Computed values

crystal, space group, experimental value, functional, result
In5GaAl2N4As4, Pm, -, r2SCAN, crystal density 5.603 g/cc; average nearest-neighbor distance ⟨d_NN⟩ 2.144 Å; lattice constant a 6.605 Å; unit cell dimension b 3.793 Å; unit-cell edge length c 12.65 Å; β angle of the conventional unit cell 99.90 degrees
YCoAlGa, Cmc21, -, PBEsol, "near-Fermi-level density of states (DOS, window half-width ≈ 0.2 eV) 0.760 states/eV per atom"
Sn2Ge3Si3, Amm2, -, SevenNet-l3i5 (machine-learned potential), elastic-constant Debye temperature T_D 275.4 K
rock salt indium(III) antimonide, -, InSb (F-43m): volume = 33.85 Å³/atom (diffraction), SevenNet-0 (machine-learned potential), cell volume per atom 29 Å3/atom